YGe2TaO6 [P4/mmm], at 12 GPa / RPBE / theoretical smallest direct gap 0.815 eV
cubic Na3SbSe4 [I-43m], -1% biaxial strain in the (001) plane / HSE03 / theoretical smallest direct gap 1.572 eV
MgCd₂ZnS₄ [P3m1], +1.6% [112̄0] uniaxial strain, lateral dimensions fixed / HSE06@PBE / theoretical smallest direct gap 2.364 eV
Al₂BN₃, isolated sheet, strained +1% along both in-plane axes / PBE+D3 / theoretical smallest direct gap 3.633 eV
Nb₂HfMoS₄Se₄, isolated sheet / HSEsol / theoretical smallest direct gap 0.506 eV
LaSi2TaO8 [I-4m2] / revTPSS / theoretical smallest direct gap 3.155 eV
SnGe₃Se₄ [Pm], uniaxial strain ∥ [010]: -1.5% / HSE06@PBE / theoretical smallest direct gap 1.376 eV
Mg₃Zn₅SSe₇ [Pm], under biaxial strain of -1.5% in the (010) plane / PBE0@PBE / theoretical smallest direct gap 3.347 eV
Al₂InGaO₆ [P6̄m2] / PBE+D3(BJ) / theoretical smallest direct gap 1.928 eV
Pb₂ZrTiO₆ [Pmm2], under biaxial strain of +2.4% in the (010) plane / LDA / theoretical smallest direct gap 2.202 eV
hexagonal BN, initialized in the P63/mmc phase / HSE06@PBE / theoretical smallest direct gap 4.868 eV [observed: BN (hexagonal (h-BN), P63/mmc): smallest direct gap = 6.45 eV (film, doped, 300 K, photocurrent excitation spectroscopy)]
YScGa₂O₆ [P2₁/c], -3% biaxial (001) strain at constant perpendicular cell length / GGA-PBEsol / theoretical smallest direct gap 2.627 eV
HfZr₃O₈ [P4̄m2], uniaxial strain ∥ [110]: +2.4% / AM05 / theoretical smallest direct gap 3.980 eV
Si / HSEsol / theoretical smallest direct gap 3.306 eV [observed: smallest direct gap = 3.48 eV]
In4AsSb3 [P-43m], on the lattice of Ga4AsSb3 / HSE / theoretical smallest direct gap 1.051 eV
AgPb₄O₄Cl [P4/n] / rev-vdW-DF2 / theoretical smallest direct gap 2.486 eV